We ran BLYP on B2 TiZn and found that its V/N is 15.9 A^3/atom.
We ran HSE06 on orthorhombic BaTiO3 and found that its theoretical VBM–CBM gap is 3.77 eV. Experimentally, BaTiO3 (P4mm) has a band gap of 3.2 eV.
We ran PBE+D3 on MgSnSb2 in Ima2, no. 46 and found that its formation energy is -0.08 eV atom⁻¹.
We ran PBE+D3(BJ) on ordered AlSe0.5S0.5 in R3m, no. 160 (external pressure of 6 GPa) and found that its theoretical VBM–CBM gap is 0.77 eV.